Calculated properties

According to PET-MAD-S 1.6 (machine-learned potential), ZrTiTa4Si12 in P2 has a bulk modulus of 155 GPa. At the r2SCAN level, Nb4TaVC2N4 in Cm (+2% uniaxial strain along [100]) shows a V/N of 10.8 Å3/atom. According to PBE, CdZn3S2Se2 in P3m1 (-1.2% biaxial strain in the (0001) plane) has a V/N of 22.9 Å3/atom. At the HSE06 level, InAlS3 in Cm, monoclinic shows a theoretical band-gap energy of 1.96 eV. At the AM05 level, ordered PbZr0.5Hf0.5O3 in P4/mmm, tetragonal (remark: doubtful) shows an electron band mass of 0.27 mₑ. At the LDA level, CrNbS4 in P-6m2, hexagonal (remark: doubtful) shows a lowest zone-centre optic mode frequency (negative when imaginary) of 30.01 cm-1. According to PBEsol, dhcp aluminum (initial space group P63/mmc) has an average DOS within approximately ±0.2 eV of the Fermi level of 0.404 states/eV per atom, a ⟨v_F⟩ of 13.04 10⁵ m/s, a Voigt–Reuss–Hill shear modulus of 30.89 GPa, a Young's modulus E in the Hill approximation of 82.31 GPa and an energy relative to fcc of 14.36 meV atom⁻¹. Experiment gives Al (Fm-3m) a shear modulus of 26 GPa (typical value). Experiment gives Al (fcc, Fm-3m) a Young's modulus of 68.9 GPa (298 K). According to PBE, Cu2GaAlO4 in P2/m (at 10 GPa) (remark: doubtful) has a m_h* (harmonic average over directions) of 1.019 mₑ. According to PBEsol, Hf5Nb3C8 in P4/mmm, tetragonal has a V/N of 11.7 Å3/atom. At the MACE-MPA-0 (machine-learned potential) level, sodium iodide in Fm-3m, cubic (uniaxial strain ε = -4.5% along [111]) (remark: without LO-TO splitting) shows an ω_max(Γ) of 105 cm-1. As measured, NaI (Fm-3m) has a highest zone-centre phonon of 115 cm⁻¹ (film, far-infrared transmission). According to RPBE+D3, sulfur in P3_121, trigonal (remark: doubtful: it relaxed to a cell whose proportions differ from the given one's by over 8%) has a V/N of 26.8 Å3/atom. In experiments on S (Fddd), the volume is 26.15 Å³/atom (293 K, diffraction). At the GFN1-xTB (tight binding) level, ordered Ga1.5Al0.5O3 in R3, rhombohedral (under biaxial strain of +2% in the (0001) plane) shows an energy relative to the unstrained structure of 7.492 meV atom⁻¹ and an average in-plane stress (tensile positive) of 5.659 GPa.